Within LAK, CaLa2AlO [P4/mmm] is found to have a DOS within ~0.2 eV of E_F of 0.502 states/eV per atom.
Within r2SCAN meta-GGA, Cu₄NiRh₂ [I4/mmm] (cell parameters taken from Rh₂NiZn₄) is found to have a DOS within ~0.2 eV of E_F of 0.932 states/eV per atom, a spin polarization near E_F of -42.84 % and a maximum site-projected spin moment of 0.807 Bohr magnetons.
RhV [Cmmm] ((100) biaxial strain, ε = +4.5%) was studied in TM, where its DOS within ~0.2 eV of E_F equals 0.712 states/eV per atom, its ⟨v_F⟩ equals 2.563 10⁵ m/s, its strain energy equals 53.76 meV atom⁻¹ and its ⟨σ_∥⟩ (tension positive) equals 14.26 GPa.
Within r2SCAN meta-GGA, HfSc₂Mg [P4/mmm] is found to have a DOS within ~0.2 eV of E_F of 0.917 states/eV per atom and a ⟨v_F⟩ of 2.472 10⁵ m/s.
Au₄Ag₄Ge [I4/mmm] was studied in GGA-PBEsol (remark: doubtful), where its DOS within ~0.2 eV of E_F equals 0.258 states/eV per atom.
Within LDA (VWN), SrPb2Bi [P4/mmm] (-1.6% biaxial strain in the (110) plane) is found to have a DOS within ~0.2 eV of E_F of 0.571 states/eV per atom and a ⟨v_F⟩ of 6.147 10⁵ m/s.
Within TM, Mo₂Nb [Cmcm] (at a pressure of 6 GPa) is found to have a DOS within ~0.2 eV of E_F of 0.503 states/eV per atom.
Ir₂Nb [Cmcm] was studied in r2SCAN meta-GGA, where its DOS within ~0.2 eV of E_F equals 0.697 states/eV per atom, its direction-averaged Drude plasma frequency equals 4.233 eV and its product of resistivity and electron mean free path, averaged over directions equals 11.81 10⁻¹⁶ Ω m².
GeSe₂ [P6₃mc] ((0001) biaxial strain, ε = -4.5%) was studied in r2SCAN+rVV10, where its DOS within ~0.2 eV of E_F equals 0.232 states/eV per atom, its strain energy equals 54.97 meV atom⁻¹ and its ⟨σ_∥⟩ (tension positive) equals -9.207 GPa.
Within r2SCAN meta-GGA, ScHfW4 [F-43m] is found to have a DOS within ~0.2 eV of E_F of 0.649 states/eV per atom, a direction-averaged Drude plasma frequency of 4.030 eV and a product of resistivity and electron mean free path, averaged over directions of 15.61 10⁻¹⁶ Ω m².
Within DFT-LDA, Lu₃MgN [Pm-3m] is found to have a DOS within ~0.2 eV of E_F of 1.050 states/eV per atom, a shear modulus (VRH average) of 58.55 GPa, an aggregate Young's modulus Y (VRH) of 145.1 GPa, a single-crystal elastic constant C11 of 161.0 GPa, a single-crystal elastic constant C12 of 58.47 GPa and a single-crystal elastic constant C44 of 63.99 GPa.
PdSrSb [P-6m2] (uniaxially strained by +2% along [1-100]) was studied in DFT-LDA, where its DOS within ~0.2 eV of E_F equals 0.507 states/eV per atom, its ⟨v_F⟩ equals 5.784 10⁵ m/s, its strain energy equals 3.105 meV atom⁻¹ and its uniaxial stress σ (positive in tension) equals 1.864 GPa.
La2Ni [I4/mcm] was studied in WC, where its DOS within ~0.2 eV of E_F equals 1.145 states/eV per atom.
Within LDA (VWN), SnNiIn [F-43m] is found to have a DOS within ~0.2 eV of E_F of 0.391 states/eV per atom and a ⟨v_F⟩ of 8.838 10⁵ m/s.
face-centered cubic Pd was studied in rSCAN, where its DOS within ~0.2 eV of E_F equals 2.165 states/eV per atom, its ⟨v_F⟩ equals 2.925 10⁵ m/s, its direction-averaged Drude plasma frequency equals 7.298 eV and its product of resistivity and electron mean free path, averaged over directions equals 4.412 10⁻¹⁶ Ω m². As measured, it has a plasma energy of 5.67 eV (from infrared Drude fit, optical).
Hf2AlSi2 [Immm] (+0.8% biaxial strain in the (010) plane) was studied in HSE06 hybrid DFT, where its DOS within ~0.2 eV of E_F equals 0.336 states/eV per atom, its strain energy equals 1.845 meV atom⁻¹ and its ⟨σ_∥⟩ (tension positive) equals 2.178 GPa.
Within r2SCAN+SOC, Zr2PdAs3 [P-4m2] is found to have a DOS within ~0.2 eV of E_F of 0.375 states/eV per atom.
Within r2SCAN meta-GGA, MnBaGe [P4/nmm] (at a pressure of 1 GPa) (remark: doubtful: it relaxed to a cell whose proportions differ from the given one's by over 8%) is found to have a DOS within ~0.2 eV of E_F of 0.570 states/eV per atom, a spin polarization near E_F of 0.16 % and a maximum site-projected spin moment of 4.118 Bohr magnetons. When MnBaGe (P4/nmm) at ambient pressure is measured, the ordered moment is 3.7 μB (for Mn, by neutron diffraction).
Zn₂PdBaSi [I4mm] (shear strain of +4.5% between the [110] and [001] directions) was studied in HISS, where its DOS within ~0.2 eV of E_F equals 0.372 states/eV per atom, its strain energy equals 3.890 meV atom⁻¹ and its stress in shear equals 1.472 GPa.
BaAg2Sn3 [P6/mmm] was studied in GGA-PBEsol (remark: doubtful), where its DOS within ~0.2 eV of E_F equals 0.413 states/eV per atom.
AuMoZr₂ [Fm-3m] was studied in r2SCAN+SOC, where its DOS within ~0.2 eV of E_F equals 0.781 states/eV per atom and its ⟨v_F⟩ equals 3.986 10⁵ m/s.
MgAgAl [Cmcm] was studied in DFT-LDA, where its DOS within ~0.2 eV of E_F equals 0.294 states/eV per atom.
Within r2SCAN meta-GGA, MgHfPd2 [Fm-3m] (+1% biaxial strain in the (111) plane) is found to have a DOS within ~0.2 eV of E_F of 0.540 states/eV per atom, a ⟨v_F⟩ of 6.468 10⁵ m/s, a strain energy of 2.220 meV atom⁻¹ and a ⟨σ_∥⟩ (tension positive) of 2.100 GPa.
Within HSE06 hybrid DFT, Sn₂Si₂CGe₃ [Amm2] (at a pressure of 4 GPa) is found to have a DOS within ~0.2 eV of E_F of 0.069 states/eV per atom.